DFT results

Calculations on trigonal SrGe2Te3 (P-3m1, No. 164) with PET-OMat-S (machine-learned potential) yield a bulk modulus B of 43 GPa.
With LDA (VWN), we obtain for litharge (PbO) (+2% uniaxial strain along [110], other dimensions held) a calculated energy band gap of 1.28 eV. In the lab, unstrained PbO (litharge (α, tetragonal), P4/nmm) shows a band gap of 1.9 eV.
Calculations on tetragonal Sr2CrTaO6 (I4/m, No. 87) with r2SCAN meta-GGA (remark: not the ground state) yield a largest atomic spin magnetic moment of 2.773 Bohr magnetons and a median ħω of optical transitions of 7.470 eV.
With DFT (PBEsol), we obtain for tetragonal Ba2Ag2ZnO2Te2 (I4/mmm, No. 139) an atomic volume of 21.3 Å^3/atom.
With DFT (PBEsol), we obtain for Sr3Ru2Se7 (I4/mmm) a D(E) averaged from about 0.4 eV below to about 0.4 eV above EF of 0.708 states/eV per atom.
Calculations on orthorhombic TiTa2Mo (Immm, No. 71) with rMS-RPBEl yield a D(E) averaged from about 0.2 eV below to about 0.2 eV above EF of 1.108 states/eV per atom and a mean Fermi velocity ⟨vF⟩ of 3.991 10⁵ m/s.
Calculations on triclinic FeCo2NiPd (P-1, No. 2) (P-1 order with 60% unlike pairs) with WC yield a magnetic moment per atom of 1.41 μB per atom.
Calculations on orthorhombic SrMgF4 (Cmcm, No. 63) with HSE06 hybrid DFT yield an atomic volume of 13.8 Å^3/atom. In experiments on SrMgF4 (P21), the volume is 13.31 Å³/atom (298 K, diffraction).